We ran r2SCANh on spinel Ag<sub>2</sub>MoO<sub>4</sub> (remark: the highest polar mode's) and found that its zone-center transverse-optic mode frequency ω<sub>TO</sub> is 799 cm-1.

When rhombohedral NaInSe<sub>2</sub> [R-3m, rhombohedral] is calculated with r2SCAN+D4, the formation energy from the elements is -1.01 eV atom⁻¹.

We ran r2SCAN on tetragonal SrMg<sub>3</sub>SiN<sub>4</sub> [I4<sub>1</sub>/a, tetragonal] and found that its average volume per atom is 12.6 A^3/atom. Experiment gives it a volume of 12.40 Å³/atom (293 K, diffraction).

We ran rVV10 on spinel ZnGa<sub>2</sub>O<sub>4</sub> [Fd-3m, cubic] and found that its unit cell dimension a is 8.489 angstrom. In the lab, ZnGa2O4 (Fd-3m) shows a = 8.37 Å (spinel).